DFT results

Within BEEF-vdW, a neutral Au vacancy defect (VAu) (next to 3 In and 6 Sc) in hexagonal ScAuIn (space group No. 189) (27-atom cell, from the pure elements) (remark: doubtful: it includes the strain energy of another functional's geometry) is found to have a formation energy of 1.85 eV.
A neutral As vacancy defect (VAs) (site 2 of 3) in monoclinic Ga2Al4As3Sb3 (space group No. 6) (24-atom cell) was studied in r2SCAN+D3(BJ)-ATM, where its calculated electronic gap between occupied and empty levels equals 0.000 eV.
Within r2SCAN, trigonal Y3Bi2S (space group No. 164) is found to have an average DOS within approximately ±0.2 eV of the Fermi level of 0.305 states/eV per atom.
Within r2SCAN, a neutral Ru vacancy defect (VRu) (site 3 of 5) in monoclinic Ru5Rh4Pt (space group No. 6) (40-atom cell, from the pure elements) is found to have a formation energy of 1.95 eV.
Within HSE12s, In3As2P (space group Cmc21) is found to have a calculated electronic band gap of 0.83 eV. In experiments on In3As2P (alloy, F-43m), the band gap is 0.7 eV (0 K, transmission edge and photoluminescence).
A Rh dopant on a Cu site (RhCu) in delafossite YCuO2 (space group No. 166) (25% Rh) was studied in r2SCAN+D3(BJ)-ATM (remark: doubtful), where its calculated maximum bandgap in the neighbourhood of the Fermi energy equals 1.394 eV. Experimentally, undoped YCuO2 (phase not stated) has an optical gap of 3.5 eV.
In3GaPAs3 (space group P3m1) was studied in PBEsol, where its enthalpy of formation equals -0.20 eV atom⁻¹.
The (010) surface of CuHgO2 (space group C2/m) (4.5 Å film) was studied in HSE12, where its net magnetic moment μ equals 0.08 μ_B/atom.
Within PBEsol, tetragonal Y2PdGe2 (space group No. 127) is found to have an average DOS within approximately ±0.4 eV of the Fermi level of 0.575 states/eV per atom.
tetragonal YCo2Ge2(100) (space group No. 129) (4.0 Å film) was studied in HSEsol, where its calculated electronic band gap equals 0.00 eV.
Within AM05, a neutral P interstitial in MgCu2P2O8 (space group P1) (26-atom cell, from the pure elements) (remark: doubtful: it includes the strain energy of another functional's geometry) is found to have a formation energy of 1.37 eV.
trigonal Pb2SnSTe2(11-20) (space group No. 164) (8.8 Å film) was studied in HSE06, where its electron affinity equals 3.49 eV.
Within PBEsol, RuPtO4 (space group P21/c) is found to have an average DOS within approximately ±0.4 eV of the Fermi level of 0.479 states/eV per atom, a G_Hill of 88.36 GPa, a Young's modulus (Voigt–Reuss–Hill average) of 238.8 GPa, a Poisson's ratio (Hill) of 0.351, an isotropic aggregate VP of 6.380 km s⁻¹ and a polycrystalline shear wave velocity of 3.056 km s⁻¹.
cubic Hf2MnRh(110) (space group No. 225) (11.2 Å film) was studied in r2SCAN, where its calculated electronic band gap equals 0.00 eV.
Within HSE06, tetragonal Rb2KTeH (space group No. 123) is found to have a calculated maximum bandgap in the neighbourhood of the Fermi energy of 3.217 eV and a calculated electronic gap between occupied and empty levels of 3.217 eV.
V substituting for Co in B20 CoSi (space group P213) (1 in 16) was studied in r2SCAN+rVV10, where its substitutional energy equals 1.23 eV.